{"formula": "intermetallic Y3Zn2", "sg": "Cmmm", "xc": "r²SCAN", "heat of formation [eV per atom]": -0.26}
{"formula": "intermetallic NaBeBi", "sg": "P63/mmc", "xc": "PBEsol", "remark": "doubtful: two programs disagree under PBEsol", "electron effective mass m* [m_e]": 0.09}
{"formula": "intermetallic Ir2CoNi", "sg": "C2/m", "case": "+0.75% strain applied along the [100] axis", "xc": "r²SCAN", "cell length a [Å]": 8.587, "cell length b [Å]": 2.645, "unit-cell edge length c [Å]": 4.605, "density [g/cc]": 16.21, "average nearest-neighbor distance ⟨dNN⟩ [Å]": 2.597, "minimum distance from Ir to its nearest neighbors [Å]": 2.597}
{"formula": "rocksalt NaBr", "xc": "LDA+SOC", "calculated VBM–CBM gap [eV]": 3.67, "experimental value": "band gap = 7.1 eV"}